Computed values

compound	space group	system	functional	remark	theoretical E_gap [eV]	expt.
CaZnGa4O8	F-43m	-	hybrid DFT (HSE06)	-	4.2	-
NaInZrF6	P312	on the lattice of NaInTiF6	HISS	-	5.7	-
bcc Ta	-	-1.5% biaxial strain in the (111) plane	r2SCAN+SOC	-	0.0	unstrained Ta (Im-3m): band gap 0 eV (a metal, no gap)
3R β-CuCNS	R3m	-	DFT (r2SCAN)	-	2.4	band gap 3.6 eV (beta, hexagonal (rhombohedral), powder, UV-visible absorption)
δ-Pd2Al3	P-3m1	-	hybrid DFT (HSE06)	-	0.0	-
H8PNF2	F-43m	-	GW (G0W0@PBEsol)	-	8.6	-
Fr2ZnF5	P4/mmm	+2% uniaxial strain along [110], other dimensions held	optB88-vdW	-	0.0	-
BaNiO3	P6_3mc	-	hybrid DFT (HSE06)	-	3.2	-
Ga2STe2	Cm	-	DD-RSH-CAM	-	2.6	-
YInGe2O7	C2	+1% biaxial strain in the (001) plane	hybrid DFT (HSE06)	-	4.7	-
B5P2AsBi2	C2	-	hybrid DFT (HSE06)	-	1.5	-
InAl3PSb3	R3m	on the lattice of GaAl3PSb3	DFT (PBEsol)	-	0.4	-
TaReS2Se2	P3m1	-	TASK	-	0.0	-
Sr2Pd2Ag	Immm	+2.25% shear strain between [010] and [100]	HSE03	-	0.0	-
Ruddlesden–Popper Sr3Ti2O7	I4/mmm	-	RS-DDH	-	3.8	band gap 3.44 eV (powder, 295 K, diffuse reflectance)
Ag2InBS4	I-4	+3% biaxial strain in the (001) plane	QSGW	-	2.7	-
NbF2Cl2	P2/c	at 4.5 GPa	HSE12	-	0.0	-
Zr2Pt2GeSn	R3m	on the lattice of Ti2Pt2GeSn	MN15	-	2.7	-
Hf3Te	Pm-3n	-	hybrid DFT (HSE06)	-	0.0	-
NbRuIrCo	Pmmm	-	HISS	-	0.0	-
Pt6CuSb	Fm-3m	-	DFT (r2SCAN)	-	0.0	-
AgAu2TeSe3I	Cm	on the lattice of AgAu2TeSe3Br	hybrid DFT (HSE06)	doubtful: it relaxed to a cell whose proportions differ from the given one's by over 8%	1.7	-
PtTe	R-3m	+2.4% uniaxial strain along [1-100], other dimensions held	rVV10	-	0.0	unstrained PtTe (R-3m): band gap 0 eV (a metal, no gap)
Zn2PbO4	Fd-3m	-	MS2	-	0.0	-